Calculated properties

In the lab, unstrained TaNO (P21/c) shows a volume of 10.66 Å³/atom (diffraction). According to DFT (PBE), beta-TaNO (P21/c) (-3.6% uniaxial strain along [001]) has a volume of 10.7 Å³/atom.

In the lab, RhFe (Pm-3m) shows a volume of 13.41 Å³/atom (diffraction). According to SCAN, B2 RhFe (Pm-3m) has a volume of 13.4 Å³/atom.